{"compound": "ZnIn2TeSe3", "space_group": "P1", "system": "electrons", "method": "r2SCAN with spin–orbit coupling", "Seebeck coefficient S at T = 900 K and doping concentration 1e+18 cm⁻³ [μV K⁻¹]": -404, "Seebeck coefficient S at T = 900 K and doping concentration 1e+19 cm⁻³ [μV K⁻¹]": -218, "Seebeck coefficient S at T = 900 K and doping concentration 1e+20 cm⁻³ [μV K⁻¹]": -100}
{"compound": "monoclinic neodymium aluminum borate", "space_group": "C2/c, No. 15", "system": "300 K", "method": "DFT (r2SCAN)", "cubic anharmonicity of the forces at classical thermal amplitudes as a percentage of the harmonic term": 12, "percentage contribution of four-phonon processes to the scattering of heat-carrying phonons": 8, "percent of lattice heat conduction due to interband phonon tunneling": 10}
{"compound": "CrSnF4", "space_group": "C2/c", "system": "at 300 K", "method": "r2SCAN+U", "single-grain lattice thermal conductivity κl (a axis, 100 nm grain) [W/(m·K)]": 1.1, "b-axis lattice thermal conductivity of a single 100 nm grain [W/(m·K)]": 1.8, "c-axis lattice thermal conductivity of a single 100 nm grain [W/(m·K)]": 2.9}
{"compound": "orthorhombic YTeO₃(NO₃)", "space_group": "Cmce, No. 64", "method": "r2SCAN and r2SCAN+rVV10", "electronic part of the relative permittivity (εel)": 3.30, "ionic dielectric constant": 6.16, "optical refractive index": 1.82, "double refraction": 0.070, "reflectance R (hν < Eg)": 0.084, "electronic polarizability [Å³ per formula unit]": 13.3}
{"compound": "tetragonal InAlP₂", "space_group": "P4̄m2, No. 115", "method": "DFT (r2SCAN)", "largest component of the Pockels tensor [pm/V]": 1.71, "maximum n³r [pm/V]": 41.3, "maximum n³r/ε with ε along the applied field [pm/V]": 3.78}
{"compound": "rhombohedral Sr₆InCr(BO₃)₆", "space_group": "R3̄, No. 148", "method": "r2SCAN+U", "mean atomic volume [Å^3/atom]": 12.0}
{"compound": "2H-SnS2", "space_group": "P-3m1", "method": "r2SCAN with spin–orbit coupling", "undoped electrical conductivity over relaxation time along the a axis at 900 K [×10¹⁸ per Ω m s]": 0.00074, "intrinsic electrical conductivity in the c direction divided by the relaxation time at 900 K [×10¹⁸ per Ω m s]": 0.00042}
{"compound": "SmBi", "space_group": "Fm-3m", "system": "electrons", "method": "hybrid DFT (HSE06)", "Seebeck coefficient S at T = 600 K and doping concentration 1e+18 cm⁻³ [μV K⁻¹]": -8, "Seebeck coefficient S at T = 600 K and doping concentration 1e+19 cm⁻³ [μV K⁻¹]": -8, "Seebeck coefficient S at T = 600 K and doping concentration 1e+20 cm⁻³ [μV K⁻¹]": -9, "Seebeck coefficient S at T = 600 K and doping concentration 1e+21 cm⁻³ [μV K⁻¹]": -16}
{"compound": "triclinic In₂(N₂H₆)F₈·2H₂O", "space_group": "P1̄, No. 2", "method": "r2SCAN+rVV10", "remark": "without LO-TO splitting", "highest-frequency Γ mode without LO–TO splitting [cm-1]": 3265}
{"compound": "ErAgP2Se6", "space_group": "P-31c", "method": "r2SCAN and r2SCAN+rVV10", "maximum polar LO phonon wavenumber [cm-1]": 454}
{"compound": "tetragonal CaMnSn", "space_group": "P4/nmm, No. 129", "system": "600 K", "method": "DFT (r2SCAN)", "frequency ω at which the normalized cumulative κL of 100 nm grains reaches 50% [cm-1]": 60, "frequency ω at which the normalized cumulative κL of 100 nm grains reaches 90% [cm-1]": 153}
{"compound": "Ba4SnP4", "space_group": "P42/nmc", "method": "r2SCAN and r2SCAN+rVV10", "electronic part of the relative permittivity (εel)": 7.83, "ionic dielectric constant": 11.7, "optical refractive index": 2.80, "double refraction": 0.005, "reflectance R (hν < Eg)": 0.224, "electronic polarizability [Å³ per formula unit]": 49.0}
{"compound": "tetragonal tantalum tetratelluride (TaTe₄)", "space_group": "P4/ncc, No. 130", "system": "300 K", "method": "r2SCAN+rVV10", "median group velocity of heat-carrying phonons along the direction of lowest thermal conductivity [km/s]": 1.3, "median lifetime of heat-carrying phonons along the direction of lowest thermal conductivity [ps]": 30}
{"compound": "orthorhombic LiVPO₄", "space_group": "Cmcm, No. 63", "method": "r2SCAN+U", "phonon cut-off frequency ν_max [cm-1]": 1164, "highest Γ-point LO phonon wavenumber [cm-1]": 1163, "first moment of the normalized phonon density of states [cm-1]": 480, "equivalent Debye temperature for the first phonon frequency moment [K]": 922, "largest frequency gap in the phonon band structure [cm-1]": 264, "vibrational zero-point energy [meV per atom]": 89.3}
{"compound": "tetragonal zircon BVO", "space_group": "I4₁/amd, No. 141", "method": "DFT (r2SCAN)", "vibrational free energy at 50 K [meV per atom]": 63, "vibrational free energy at 100 K [meV per atom]": 60, "vibrational free energy at 200 K [meV per atom]": 47, "vibrational free energy at 298 K [meV per atom]": 25, "vibrational free energy at 600 K [meV per atom]": -77, "vibrational free energy at 1000 K [meV per atom]": -268}
{"compound": "CaZr(AsO4)2", "space_group": "I-4m2", "system": "at 600 K", "method": "DFT (r2SCAN)", "median mean free path of heat carriers [nm]": 13, "median vg (heat carriers) [km/s]": 3.7, "median relaxation time of heat-carrying phonons [ps]": 3.3}
{"compound": "2H-gallium(II) sulfide", "experiment": "static permittivity 8.63 (average over crystal directions)", "method": "r2SCAN and r2SCAN+rVV10", "static relative permittivity": 8.0}
{"compound": "Mg3Ni3MnO8", "space_group": "R-3m", "system": "at 300 K", "method": "r2SCAN+U", "single-grain lattice thermal conductivity κl (a axis, 100 nm grain) [W/(m·K)]": 7.5, "b-axis lattice thermal conductivity of a single 100 nm grain [W/(m·K)]": 7.5, "c-axis lattice thermal conductivity of a single 100 nm grain [W/(m·K)]": 8.6}
{"compound": "Gd3MnGaS7", "space_group": "P63", "system": "at 300 K", "method": "DFT (r2SCAN)", "cubic anharmonicity of the forces at classical thermal amplitudes as a percentage of the harmonic term": 17, "percentage contribution of four-phonon processes to the scattering of heat-carrying phonons": 5, "percent of lattice heat conduction due to interband phonon tunneling": 11}
{"compound": "ferroelectric orthorhombic zirconium dioxide", "method": "DFT (r2SCAN)", "elastic constant C11 [GPa]": 357, "elastic constant C12 [GPa]": 137, "elastic constant C13 [GPa]": 104, "elastic constant C22 [GPa]": 389, "elastic constant C23 [GPa]": 127, "elastic constant C33 [GPa]": 381}
{"compound": "tetragonal La₃Ta₂N₆", "space_group": "I4/mmm, No. 139", "method": "PBEsol with spin–orbit coupling", "maximum phonon energy [meV]": 110}
{"compound": "KLiMnO2", "space_group": "C2/m", "system": "at 300 K", "method": "r2SCAN+U", "cubic anharmonicity of the forces at classical thermal amplitudes as a percentage of the harmonic term": 24, "percentage contribution of four-phonon processes to the scattering of heat-carrying phonons": 18, "percent of lattice heat conduction due to interband phonon tunneling": 11}
{"compound": "pyrochlore holmium titanate", "method": "hybrid DFT (HSE06)", "electronic part of the relative permittivity (εel)": 4.88, "optical refractive index": 2.21, "double refraction": 0.000, "reflectance R (hν < Eg)": 0.142, "electronic polarizability [Å³ per formula unit]": 17.1}
{"compound": "hexagonal barium manganite (BaMnO₃)", "space_group": "P6₃cm, No. 185", "method": "r2SCAN+U and HSE06", "remark": "signs depend on the cell's orientation", "piezoelectric stress coefficient e15 [C/m²]": -0.03, "piezoelectric stress coefficient e31 [C/m²]": -0.42, "piezoelectric stress coefficient e33 [C/m²]": -1.52}